With PET-OMat-S (machine-learned potential), we obtain for Zn3GeO4 in Cm (at 6 GPa) a volume per atom of 12.5 Å³ per atom.
With DFT-LDA, we obtain for HgCdSTe in R3m, no. 160 ((10-10) plane strained biaxially by -1.5%) a volume per atom of 28.4 Å³ per atom.
Calculations on NaLiTaNbO6 in C2, no. 5 (-1.5% [001] uniaxial strain) with PET-OMAD-S (machine-learned potential) yield a volume per atom of 12.8 Å³ per atom.
With PET-MAD-S 1.6 (machine-learned potential), we obtain for SnBi2S2Te2 in I-4m2, no. 119 a volume per atom of 29.8 Å³ per atom.
Calculations on CuAlSiO4 in I212121, no. 24 (under an applied pressure of 3 GPa) with r2SCAN meta-GGA yield a volume per atom of 10.6 Å³ per atom.
With MACE-MPA-0 (machine-learned potential), we obtain for HfTiZr2O8 in P-1 (-1.5% biaxial strain in the (001) plane) a volume per atom of 12.3 Å³ per atom.
Calculations on Ge4Si3C in Pm, no. 6 with DFT-LDA yield a volume per atom of 18.2 Å³ per atom.
Calculations on YLuGa2O6 in I-42m, no. 121 (under an applied pressure of 7.5 GPa) with DFT (PBE) yield a volume per atom of 10.7 Å³ per atom.
With r2SCAN meta-GGA, we obtain for Pb3C2Ge in P3m1, no. 156 (under an applied pressure of 6 GPa) a volume per atom of 20.8 Å³ per atom.
Calculations on cubic SrVO3 ((110) plane strained biaxially by -1%) with PET-OMat-S (machine-learned potential) yield a volume per atom of 11.8 Å³ per atom. As measured, unstrained SrVO3 (Pm-3m) has a volume of 11.33 Å³/atom (diffraction).
Calculations on NbWS2Se2 in P-6m2, no. 187 with GFN1-xTB (tight binding) yield a volume per atom of 17.3 Å³ per atom.
Calculations on rhombohedral BaTiO3 with DFT (PBEsol) yield a volume per atom of 12.7 Å³ per atom. As measured, it has a volume of 12.85 Å³/atom (diffraction).
With DFT (PBE), we obtain for TaNbO5 in P2/m, no. 10 a volume per atom of 14.1 Å³ per atom.
Calculations on GeSiCSn in Pmm2, no. 25 with SevenNet-0 (machine-learned potential) (remark: doubtful: it relaxed to a cell whose proportions differ from the given one's by over 8%) yield a volume per atom of 17.9 Å³ per atom.
With MACE-MPA-0 (machine-learned potential), we obtain for RuNiGeSi in Pm (-3% biaxial strain in the (001) plane) a volume per atom of 13.3 Å³ per atom.
Calculations on Sc2InYN4 in P4/mmm, no. 123 with DFT (PBE) yield a volume per atom of 12.7 Å³ per atom.
Calculations on MgZn3P2S in P4/mmm, no. 123 with DFT (PBE) yield a volume per atom of 19.1 Å³ per atom.
Calculations on HfZr3N4 in Cmmm (+0.8% biaxial strain in the (010) plane) with DFT (PBE) yield a volume per atom of 12.2 Å³ per atom.
With SevenNet-l3i5 (machine-learned potential), we obtain for HfZrCN in P21/m a volume per atom of 12.4 Å³ per atom.
With EAM (force field), we obtain for NiCu7 in Fm-3m, no. 225 ((001) plane strained biaxially by +2%) a volume per atom of 11.9 Å³ per atom.
Calculations on TiWNi4 in F-43m, no. 216 with PET-OMat-S (machine-learned potential) yield a volume per atom of 12.3 Å³ per atom.
With DFT-LDA, we obtain for In2PAs in P-4m2 a volume per atom of 26.0 Å³ per atom.
With GFN1-xTB (tight binding), we obtain for B5NP2As2 in R3m, no. 160 a volume per atom of 11.2 Å³ per atom.
With PET-OMAD-S (machine-learned potential), we obtain for MoAg in Cmmm a volume per atom of 15.7 Å³ per atom.